First-principles data

Ti2Ga3 [P4/m]
functional: PBEsol
atomic volume: 15.2 Å³ per atom
measured: volume = 15.84 Å³/atom (diffraction)

MnMoFe2 [Immm, orthorhombic]
functional: PBEsol
atomic volume: 11.9 Å³ per atom

ordered Ba1.5Sr0.5Ca2Bi2S [Amm2, orthorhombic]
functional: PBEsol
atomic volume: 34.8 Å³ per atom

Au3Lu [Pmmn, orthorhombic]
functional: r2SCAN+rVV10
atomic volume: 18.7 Å³ per atom

Hf3MgN [R-3m, rhombohedral]
functional: r2SCAN
atomic volume: 17.5 Å³ per atom

LaAgMoWO8 [I-4]
functional: HSE06
atomic volume: 14.2 Å³ per atom

Ir6VSc [P4/mmm, tetragonal]
functional: PET-OMat-S (machine-learned potential)
atomic volume: 14.7 Å³ per atom

Al2Pd8Hf [Immm, orthorhombic]
functional: r2SCAN
atomic volume: 15.4 Å³ per atom